First-principles data

r²SCAN gives NaFeSe2O8 in C2/m, No. 12 a net magnetization of 0.42 μB per atom.
PBEsol predicts that Co2GeSi in P21 (+2.4% uniaxial strain along [001]) has a longest Si–neighbour distance in the first coordination sphere of 2.837 angstrom and an average transverse strain of -0.686 %.
PET-MAD-S 1.6 (machine-learned potential) predicts that RuCuAl2 in Cmmm has a bulk modulus of 158 GPa.
PBEsol+D3 gives In4TeSe2S in P3m1, No. 156 (-1.2% axial strain in the [1-100] direction) (remark: doubtful: the gap is so narrow that the bands may be crossed or inverted) a computed minimum direct energy gap of 0.142 eV.
PET-OMAD-S (machine-learned potential) gives YScAuGa in P-43m (-0.8% biaxial strain in the (001) plane) a total energy per atom referenced to zero strain of 0.578 meV/atom and a direction-averaged in-plane stress σip (positive for tension) of -0.567 GPa.
rev-vdW-DF2 predicts that Sn3GeO4 in Cm (+1% uniaxial strain along [001]) has a longest O–neighbour distance in the first coordination sphere of 2.237 angstrom and an average transverse strain of -0.344 %.
HSE06@PBE gives SrPbO3 in I4/mcm (on the lattice of BaPbO3) a computed minimum direct energy gap of 0.381 eV. Experiment gives unstrained SrPbO3 (Pnma) a band gap of 1.76 eV (optical).
MACE-MPA-0 (machine-learned potential) gives Sr2HfSnO6 in P4/m, No. 83 an elastic stiffness constant C44 of 87.94 GPa, a Poisson's ratio from the Hill-averaged bulk and shear moduli of 0.243, an aggregate compressional wave velocity VP of 6.220 km/s, a transverse sound velocity vt of the polycrystalline aggregate of 3.622 km/s and a ΘD (elastic) of 498.6 K.
r²SCAN gives Ge2SbGaTe5 in P3m1, No. 156 ((0001) plane strained biaxially by -0.8%) a computed Eg of 0.00 eV.
HSE06@PBE gives α-NaS ((0001) plane strained biaxially by -2%) a computed minimum direct energy gap of 2.683 eV.
PBE gives Hg2SSe in R-3m (on the lattice of Pb2SSe) an average distance from each atom to its closest neighbor of 3.037 angstrom and a mean Hg-site bond distance (CN = 6) of 3.056 angstrom.
WC gives V2HfCN2 in P3m1 a DOS within ~0.2 eV of EF of 0.584 states/eV per atom.
PBE gives BaHgF4 in R-3m (at 8 GPa) a computed Eg of 2.70 eV.
PET-OMat-S+D3(BJ) (machine-learned potential) predicts that RbCaBr2I in Pmma, No. 51 (+2.4% axial strain in the [001] direction) has a mean atomic volume of 39.4 A^3/atom.
PBE gives Ge3SSe2 in P-3m1, No. 164 a ΔEf of -0.22 eV per atom.
PBEsol gives CdZnTe2 in P-4m2, No. 115 (+1.6% axial strain in the [001] direction) an electron effective mass of 0.07 mₑ.
revPBE predicts that GeSiO3 in Pm-3m has a G_Hill of 120.3 GPa, a Young's modulus E in the Hill approximation of 299.9 GPa, an elastic stiffness constant C11 of 285.7 GPa, an elastic stiffness constant C12 of 151.9 GPa and an elastic stiffness constant C44 of 178.2 GPa.
PET-OMat-S (machine-learned potential) gives Cu11Ni in P-6m2, No. 187 a bulk modulus of 148 GPa.
PET-OMAD-S (machine-learned potential) gives TaNbP2 in P-6, No. 174 a mean atomic volume of 17.5 A^3/atom.
PET-MAD-S 1.6 (machine-learned potential) gives In3Al2BN6 in P31m, No. 157 (+0.5% axial strain in the [0001] direction) a total energy per atom referenced to zero strain of 0.326 meV/atom and an axial stress under uniaxial loading (tensile positive) of 1.726 GPa.
LDA gives Si2GeSn in Pmma, No. 51 (+1.6% axial strain in the [100] direction) a DOS within ~0.2 eV of EF of 0.102 states/eV per atom, a total energy per atom referenced to zero strain of 1.850 meV/atom and an axial stress under uniaxial loading (tensile positive) of 1.522 GPa.
PBE predicts that RbTeSeO6 in Imma, No. 74 (in the unit cell of CsTeSeO6) has an average distance from each atom to its closest neighbor of 2.071 angstrom and a mean Rb-site bond distance (CN = 6) of 3.100 angstrom.
PBEsol gives zinc-blende GaP in F-43m, No. 216 (-2% axial strain in the [110] direction) (remark: without LO-TO splitting) a highest phonon wavenumber at q = 0 (without LO–TO splitting) of 363 cm-1. In experiments on unstrained GaP (zinc blende, F-43m), the highest zone-centre phonon is 367 cm⁻¹ (Raman spectroscopy).
PBE+D3(BJ) gives Cu2AsBr in P3m1, No. 156 (ε = +3% along [11-20], all other strain components zero) a DOS within ~0.2 eV of EF of 0.371 states/eV per atom, a ⟨vF⟩ of 4.856 10⁵ m/s, a total energy per atom referenced to zero strain of 3.358 meV/atom and an axial stress under uniaxial loading (tensile positive) of 1.640 GPa.